Simulation summary

Crystal  Symmetry  Case  Method  Remark  Result  observed
rhombohedral BiI3  R-3  sheet, 1 layer  LDA  -  theoretical minimum direct band gap 2.590 eV  bulk BiI3 (R-3): smallest direct gap 1.96 eV (single crystal, spectroscopic ellipsometry)
willemite-II Si3N4  I-43d  Al substituting for Si, 16.7% Al  HSE  -  theoretical widest band gap in the vicinity of the Fermi level 4.686 eV; theoretical E_gap (HOMO-LUMO) 0.000 eV; total spin magnetic moment of the cell 1 μB; largest local magnetic moment (spin contribution) 0.117 μB  undoped Si3N4 (amorphous): band gap 5.0 eV (stoichiometric)
tetragonal Al6La  P4/nbm  Ba replacing La (BaLa), 1/4 substitution  r²SCAN+D4  doubtful: it includes the strain energy of another functional's geometry  substitution energy E_sub 1.56 eV  -
CrB  Cmcm  (001) surface, 10.1 Å film  GGA-PBEsol  -  mean distance to the closest neighbouring atom 1.936 Å; height difference between the highest and lowest nuclei in the film 8.684 Å; shortest interatomic contact 1.739 Å  -
orthorhombic SnSi2CGe2  Imm2  -  GGA-PBEsol  -  mean atomic volume 19.1 Å³/atom  -
zinc-blende BP  F-43m  -  LDA  -  max. Γ phonon freq. (computed cell) 817.6 1/cm  -
trigonal Bi2Sn3  P-3m1  (0001) surface, 7.0 Å thick  r²SCAN+SOC  doubtful: the k-mesh, or the interpolation on it, may be too coarse  density of states within about 0.2 eV of the Fermi energy 0.595 states/eV per atom  -
Na3OCl  Pm-3m  Te substituting for Cl, 1 in 8  HSE  -  theoretical widest band gap in the vicinity of the Fermi level 2.791 eV; theoretical E_gap (HOMO-LUMO) 0.459 eV; total spin magnetic moment of the cell 1 μB; largest local magnetic moment (spin contribution) 0.278 μB  -
Pd2Pt2Te3SeS4  -  sheet  MACE-MPA-0 (machine-learned potential)  -  alloy formation energy referenced to the corresponding PdPtSe2S2 and PdPtTe2S2 sheets -1.224 meV atom⁻¹  -
KH2P  P21/m  -  MACE-MPA-0+D3(BJ) (machine-learned potential)  -  compression modulus 22 GPa  -
tetragonal BeLiAs  P4/nmm  (001) surface, 18.2 Å thick  PBEsol+D3(BJ)  -  CBM depth below vacuum 2.11 eV  -
rhombohedral GaInS3  R32  -  GGA-PBEsol  -  ΔHf -0.58 eV per atom  -
trigonal lanthanum yttrium oxide  P3m1  Cd replacing Y (CdY), 1/6 substitution  PBE+rVV10L  -  total spin magnetic moment of the cell 0.999 μB; largest local magnetic moment (spin contribution) 0.087 μB  -
cubic cadmium selenide  F-43m  (110) surface, 6.5 Å thick  GGA-PBEsol  -  ionization energy 5.61 eV  CdSe (phase not stated): ionisation energy 6.62 eV (single crystal, (110) face, 1x1 surface)
orthorhombic BiGaNiIr  Pmn2_1  (010) surface, 10.5 Å thick  WC  -  theoretical electronic band gap 0.00 eV  -
trigonal calcium nitride chloride  P-3m1  (11-20) surface, 7.2 Å thick  GGA-PBEsol  -  ionization energy 2.13 eV  -
rutile rhodium dioxide  -  F replacing O (FO), 1/16 substitution  GGA-PBEsol  doubtful: it includes the strain energy of another functional's geometry  substitution energy E_sub -0.54 eV  -
monoclinic Ga2InAs2Sb  Cm  Ge replacing Ga (GeGa), (001) biaxial strain ε∥ = -1% (ordered-cell indexing), 1 of 10 sublattice sites  r²SCAN  doubtful  substitution energy E_sub 1.24 eV  -
TaHf2NbSi4  Pmmm  -  GGA-PBE  -  density of states within about 0.4 eV of the Fermi energy 0.501 states/eV per atom  -
hexagonal MoHfN2  P-6m2  (11-20) surface, 7.3 Å thick  r²SCAN  doubtful: it includes the strain energy of another functional's geometry  surface energy 1.37 J/m²  -
hexagonal ThNa2F6  P-62m  (10-10) surface, 10.4 Å thick  HSE  -  theoretical minimum direct band gap 8.652 eV  -
tetragonal NiAgCaP2  I-4m2  (100) surface, 8.1 Å thick  GGA-PBE  doubtful: it includes the strain energy of another functional's geometry  surface energy 0.85 J/m²  -
orthorhombic InGaAsSb  Pmm2  neutral Ga vacancy (VGa), vs. pure elements, 32 atoms/cell  PET-OMAD-S (machine-learned potential)  -  formation energy E_f 2.00 eV  -
Mg3ZnO4  Pm-3m  Ga substituting for Mg, 1 in 12  PET-OMat-S+D3(BJ) (machine-learned potential)  -  substitution energy E_sub 4.38 eV  -